First-principles data

orthorhombic C4H7AsO2S2 (P212121)
functional: r2SCAN+rVV10
bulk modulus: 14 GPa

tetragonal IrSnCuS4 (P4122)
functional: r2SCAN+rVV10
bulk modulus: 102 GPa

orthorhombic CoZr4N2 (Cmcm)
functional: r²SCAN
bulk modulus: 178 GPa

monoclinic Cr3Te2S2 (C2/m)
functional: r²SCAN
bulk modulus: 63 GPa

tetragonal In6PtK (P4/mmm)
functional: r²SCAN
bulk modulus: 48 GPa

hexagonal ZnPdTm (P-62m)
functional: r²SCAN
bulk modulus: 103 GPa

hexagonal ordered Sr0.5Ca0.5Cd2 (P6/mmm)
functional: r²SCAN
bulk modulus: 36 GPa

tetragonal PtCaSi3 (I4mm)
functional: PBEsol
bulk modulus: 113 GPa

cubic Mo4HfSc (F-43m)
functional: r²SCAN
bulk modulus: 186 GPa

MgSc4S7 (Cm)
functional: r2SCAN+rVV10
bulk modulus: 89 GPa

Mn7F16 (R-3)
functional: r2SCAN+U
bulk modulus: 70 GPa

rhombohedral Sn3Sr (R-3m)
functional: r²SCAN
bulk modulus: 29 GPa

Ba2MgTiO5 (Ima2)
functional: r2SCAN+U
bulk modulus: 80 GPa

beta-GaTe
functional: r2SCAN+D4
bulk modulus: 25 GPa
experiment: GaTe (C2/m): bulk modulus 36.1 GPa (high-pressure diffraction)

Mg14AlBi (P-6m2)
functional: r²SCAN
bulk modulus: 42 GPa

trigonal Sn2AgSb3 (P-3m1)
functional: r²SCAN
bulk modulus: 63 GPa

monoclinic ordered In0.5Ga1.5O3 (Cm)
functional: r²SCAN
bulk modulus: 164 GPa

monoclinic BaSeF (C2/m)
functional: r²SCAN
bulk modulus: 44 GPa

hexagonal Sr5P3O12F (P63/m)
functional: r²SCAN
bulk modulus: 83 GPa

orthorhombic HfAg2Cs2S4 (C222)
functional: r2SCAN+rVV10
bulk modulus: 28 GPa

B2 ZrRu (Pm-3m)
functional: r²SCAN
bulk modulus: 193 GPa

stannite HgCu2GeS4 (I-42m)
functional: r²SCAN
bulk modulus: 77 GPa

orthorhombic Hf3CaO (Cmcm)
functional: r²SCAN
bulk modulus: 88 GPa

rhombohedral Ti2VP3O12 (R-3c)
functional: r2SCAN+U
bulk modulus: 144 GPa